When the (11-20) face of rhombohedral ordered AlP0.75As0.25 in R3m (5.9 Å film) is calculated with PBE+D3(BJ) (remark: doubtful: it includes the strain energy of another functional's geometry), the surface energy γ is 1.1 J m-2.
As measured, bulk PbHfO3 (perovskite, Pbam) has a band gap of 3.4 eV (optical measurement). We ran DFT (LDA) on the (001) face of orthorhombic PbHfO3 (lead hafnium oxide) in Pnma (8.7 Å film) and found that its calculated minimum direct band gap is 2.148 eV.
When tetragonal ordered Ta0.5Nb0.5Co3 in P4/mmm is calculated with DFT (PBEsol), the lattice parameter a is 5.070 angstrom and the cell parameter along the c axis is 3.585 angstrom.
When a neutral Se vacancy (site 3 of 4) in Sn3PtSe8 in P-3m1 (36-atom cell) is calculated with DFT (LDA), the largest on-site spin moment is 0.000 Bohr magnetons.
We ran DFT (r2SCAN) on ferroelectric lithium metaniobate in R3c and found that its harmonic mean of the directional hole effective masses is 1.941 m_0.
When the (010) face of orthorhombic Ge2N2O in Cmc21 (8.8 Å film) is calculated with PBE+D3(BJ) (remark: doubtful: it includes the strain energy of another functional's geometry), the surface energy γ is 1.6 J m-2.
We ran AM05 on Pb substituting for Bi in ZnBi in Pbca (12.5% Pb) and found that its mean density of states in a window of roughly ±0.4 eV centred on EF is 0.282 states/eV per atom.
When Ta3Nb2VC3 in P3m1 is calculated with DFT (PBEsol), the lattice parameter a is 3.072 angstrom and the cell parameter along the c axis is 14.55 angstrom.
When niningerite (magnesium monosulfide) is calculated with DFT (r2SCAN), the me* is 0.35 m_0.
We ran DFT (PBE) on the (111) face of cubic Co3Au in Pm-3m (6.3 Å film) (remark: doubtful: it includes the strain energy of another functional's geometry) and found that its surface energy γ is 1.8 J m-2.
We ran DFT (PBE) on a neutral carbon interstitial (C_i) in trigonal Hf2ZrC2N in P3m1 (under +2.4% of biaxial strain in the (0001) plane, 24-atom cell) and found that its greatest distance moved by any host atom is 0.609 angstrom.
When a neutral vanadium-site vacancy (v_V) (site 2 of 2) in monoclinic ordered WVS2.5Te1.5 in Cm (24-atom cell, from the pure elements) is calculated with DFT (r2SCAN) (remark: doubtful: it includes the strain energy of another functional's geometry), the defect formation enthalpy ΔHf is 4.1 eV.
As measured, Pt3Fe (Pm-3m) has a volume of 14.42 Å³/atom (diffraction). We ran DFT (PBEsol) on L12 Pt3Fe in Pm-3m (remark: not the ground state) and found that its V/N is 14 Å³/atom.
Experimentally, unstrained Sb2Te3 (R-3m) has a = 4.27, c = 30.4 Å (single crystal, approximate, hexagonal cell). We ran PBE+D3(BJ) on rhombohedral diantimony tritelluride in R-3m (under +3% of biaxial strain in the (0001) plane) and found that its lattice parameter a is 4.402 angstrom and its cell parameter along the c axis is 28.89 angstrom.
When a sheet of ordered MoTe1.25Se0.75 is calculated with DFT (r2SCAN) (remark: doubtful: the cell and its end members may not have kept one structure), the ΔE_mix vs. isostructural 2D MoSe2 and 2D MoTe2 is 10.50 meV atom⁻¹.
When a neutral germanium-on-carbon antisite defect (Ge_C) in cubic Si4Ge3C in P-43m (64-atom cell) is calculated with GFN1-xTB (tight binding), the mean density of states in a window of roughly ±0.4 eV centred on EF is 0.148 states/eV per atom.
We ran PET-OMAD-S (machine-learned potential) on GaAlN2 in R-3m and found that its V/N is 9 Å³/atom.
When the (11-20) surface of Zn3S2Se in P3m1 (5.8 Å film) is calculated with PET-OMat-S (machine-learned potential), the surface energy γ is 0.4 J m-2.
When a neutral Si vacancy in C11b NbSi2 in I4/mmm (27-atom cell) is calculated with DFT (LDA), the mean density of states in a window of roughly ±0.4 eV centred on EF is 0.421 states/eV per atom.
When the (110) surface of Li in Fm-3m (7.6 Å film) is calculated with MEAM (force field), the surface energy γ is 0.4 J m-2.
We ran DFT (r2SCAN) on monoclinic Mg3ZnCd2O6 in Pm and found that its average distance from Zn to its 4 nearest neighbors is 1.981 angstrom and its average distance from Cd to its 4 nearest neighbors is 2.185 angstrom.
We ran DFT (r2SCAN) on rhombohedral ordered Ge0.25Si0.75 in R3m (remark: doubtful: it includes the strain energy of another functional's geometry) and found that its heat of formation is 0.0 eV/atom.
We ran DFT (PBEsol) on TiNbCo6 in P4/mmm and found that its mean density of states in a window of roughly ±0.4 eV centred on EF is 1.270 states/eV per atom.
We ran DFT (PBE) on the (100) surface of CoNiAl2 in I4/mmm (4.1 Å film) and found that its electron work function is 4.7 eV.
We ran DFT (PBE) on the (11-20) face of EuGe2-type calcium disilicide (7.8 Å film) and found that its mean density of states in a window of roughly ±0.2 eV centred on EF is 0.376 states/eV per atom.
When monoclinic MgCd5SSe2Te3 in Cm is calculated with DFT (PBE), the harmonic mean of the directional hole effective masses is 0.217 m_0 and the energy of mixing ΔE_mix (reference states: Cd6SSe2Te3 and Mg6SSe2Te3, both in space group Cm) is 6.604 meV atom⁻¹.
When the (11-20) face of trigonal ordered GaP0.5As0.5 in P3m1 (7.8 Å film) is calculated with DFT (PBEsol), the ionization potential is 5.4 eV.
When the (010) face of orthorhombic NbIrGe in Pnma (7.8 Å film) is calculated with DFT (PBE), the surface energy γ is 2.2 J m-2.
In the lab, RhGe (Pnma) shows a volume of 15.01 Å³/atom (diffraction). When B20 rhodium monogermanide is calculated with DFT (PBEsol), the V/N is 14 Å³/atom.
We ran DFT (r2SCAN) on cubic ordered Sc0.75Al0.25N in Pm-3m and found that its V/N is 11 Å³/atom.
When the (11-20) face of rhombohedral Si3C in R3m (9.9 Å film) is calculated with DFT (PBEsol), the surface energy γ is 1.0 J m-2.
As measured, Au (Fm-3m) has a mean surface energy of 1.41 J/m² (near melting point). When the (0001) face of 2H-gold (12.0 Å film) is calculated with DFT (PBE) (remark: doubtful: the k-mesh, or the interpolation on it, may be too coarse), the surface energy γ is 0.7 J m-2.